Simulation summary

[DFT-r2SCAN] AlBaGeH (space group P3m1), -1.5% strain applied along the [0001] axis: energy difference ΔE with respect to the unstrained lattice = 1.163 meV atom⁻¹, uniaxial stress σ (positive in tension) = -0.979 GPa
[PBE+D3(BJ)] W2Mo2SSe7 (space group Pm), +3% biaxial strain in the (001) plane: electron effective mass = 0.74 m0
[DFT-PBE] NiAg4 (space group C2/m) (remark: doubtful: it includes the strain energy of another functional's geometry): ΔHf = 0.16 eV atom⁻¹
[DFT (LDA)] HfSSe (space group P3m1), +1.5% biaxial strain in the (0001) plane (remark: without LO-TO splitting): ω_max(Γ) = 296 1/cm
[PET-MAD-S 1.6 (machine-learned potential)] Ag₂CaPb₂Zr (space group P6̄2m), P = 2 GPa: cell volume per atom = 23.0 A^3/atom
[PBE+D3(BJ)] Br₂F₂Sn (space group Cmmm) (remark: doubtful): hole effective mass (harmonic mean over directions) = 3.923 m0
[rVV10] ordered Sn₀.₅Ge₀.₅Te (space group Pmn2₁), biaxial ε∥ = -2.25%, (010) plane: energy difference ΔE with respect to the unstrained lattice = 7.797 meV atom⁻¹, avg. in-plane stress (+ = tension) = -1.740 GPa
[optB88-vdW] GeS₄Sb₂, two-dimensional crystal, -1% equibiaxial in-plane strain (remark: doubtful): EA = 4.83 eV
[DFT-PBE] Cu₅Pt₃ (space group P2/m): cell volume per atom = 13.4 A^3/atom
[DFT-PBEsol] Pb₄Pd (space group Ccce), -1% strain applied along the [010] axis: cell volume per atom = 26.8 A^3/atom
[HSE06@PBE] proustite silver thioarsenite, +3% strain applied along the [0001] axis: computed smallest valence-to-conduction band gap at the same k-point = 2.301 eV; vs experiment: unstrained Ag3AsS3 (R3c): smallest direct gap 2.17 eV (optical absorption)
[DFT-r2SCAN] Cu2InGaO4 (space group P-3m1): polycrystalline shear modulus in the Voigt-Reuss-Hill approximation = 47.53 GPa, E_VRH = 129.2 GPa, elastic stiffness constant C11 = 203.7 GPa, elastic stiffness constant C12 = 92.15 GPa, elastic stiffness constant C13 = 109.3 GPa
[DFT-PBEsol] O₃ScY (space group R3̄c): cell parameter a = 5.694 Å, cell length c = 14.75 Å, density = 4.374 g/cc, mean nearest-neighbour (NN) spacing = 2.010 Å; vs experiment: O3ScY (perovskite, Pnma): density 4.931 g/cm³ (from unit-cell volume)
[CHGNet 0.3.0 (machine-learned potential)] titanium nitride (space group P6₃/mmc), -1% strain applied along the [112̄0] axis: energy difference ΔE with respect to the unstrained lattice = 0.502 meV atom⁻¹, uniaxial stress σ (positive in tension) = -1.968 GPa
[PBE0] Al₄S₂SeTe (space group P3m1): computed band gap = 1.72 eV
[DFT-PBEsol] VTaCN (space group P3m1): density = 10.81 g/cc, mean nearest-neighbour (NN) spacing = 2.130 Å, cell parameter a = 2.886 Å, cell length c = 5.489 Å, ⟨d⟩ from the Ta site to its 6 NNs = 2.210 Å
[DFT (LDA)] C15b Cu₄MgSn, -2% strain applied along the [110] axis: DOS within ~0.2 eV of EF = 0.149 states/eV per atom
[DFT-r2SCAN] cotunnite-type calcium fluoride, -1% strain applied along the [010] axis: maximum first-shell Ca–neighbour separation r_max = 2.431 Å, average Poisson strain = 0.255 %
[MACE-MPA-0 (machine-learned potential)] CaBGeP (space group P4/nmm): elastic stiffness constant C44 = 17.23 GPa
[DFT-PBEsol] CdInTeSe (space group P4/mmm), +3% uniaxial strain along [110]: DOS within ~0.2 eV of EF = 0.226 states/eV per atom, mean carrier speed at the Fermi energy = 11.35 10⁵ m/s, energy difference ΔE with respect to the unstrained lattice = 5.733 meV atom⁻¹, uniaxial stress σ (positive in tension) = 2.401 GPa
[DFT (LDA)] rhombohedral antimony (space group R3̄m), +1% strain applied along the [112̄0] axis (remark: doubtful): DOS within ~0.2 eV of EF = 0.061 states/eV per atom
[MS2] Lu₂O₉Sc₃Y (space group P3m1), biaxial ε∥ = +3%, (0001) plane: hole effective mass (harmonic mean over directions) = 1.029 m0, energy difference ΔE with respect to the unstrained lattice = 19.32 meV atom⁻¹, avg. in-plane stress (+ = tension) = 8.109 GPa
[DFT-PBEsol] C₂PbSi (space group P3m1): density = 7.684 g/cc, mean nearest-neighbour (NN) spacing = 1.990 Å, cell parameter a = 3.391 Å, cell length c = 16.89 Å, ⟨d⟩ from the Pb site to its 4 NNs = 2.199 Å
[DFT-r2SCAN] HfRhGe (space group P-62m), -3% biaxial strain in the (0001) plane, other dimensions held (remark: doubtful): energy difference ΔE with respect to the unstrained lattice = 42.91 meV atom⁻¹
[PBE+D3(BJ)] GaIn₃Se₃Te (space group Cm), +2% strain applied along the [001] axis: energy difference ΔE with respect to the unstrained lattice = 1.821 meV atom⁻¹, uniaxial stress σ (positive in tension) = 1.073 GPa
[PET-OMAD-S (machine-learned potential)] NaCl-type cadmium sulfide: ΔHf = -0.55 eV atom⁻¹; vs experiment: CdS (greenockite, P63mc): formation enthalpy -161.9 kJ/mol (298.15 K)
[DFT-PBE] Zn3Si2GeN6 (space group P31m), +0.8% uniaxial strain along [11-20]: cell volume per atom = 11.2 A^3/atom
[DFT (LDA)] Ga₃InSSe₃ (space group P3m1), +1.5% [0001] uniaxial strain, lateral dimensions fixed: electron effective mass = 0.11 m0
[DFT-PBEsol] calcio-olivine (dicalcium silicate), biaxial ε∥ = -1%, (100) plane: hole effective mass (harmonic mean over directions) = 3.550 m0, energy difference ΔE with respect to the unstrained lattice = 1.635 meV atom⁻¹, avg. in-plane stress (+ = tension) = -1.721 GPa
[PBE+D3(BJ)] γ-indium monoselenide, +1.6% [112̄0] uniaxial strain, lateral dimensions fixed: mean nearest-neighbour (NN) spacing = 2.665 Å, shortest In–neighbor distance in the first coordination shell = 2.664 Å, maximum first-shell In–neighbour separation r_max = 2.799 Å
[LAK] Ag₄In₆K (space group P6̄m2): cell volume per atom = 26.6 A^3/atom
[HSE06@PBE] germanium telluride, two-dimensional crystal, +2% equibiaxial in-plane strain: computed band gap = 1.34 eV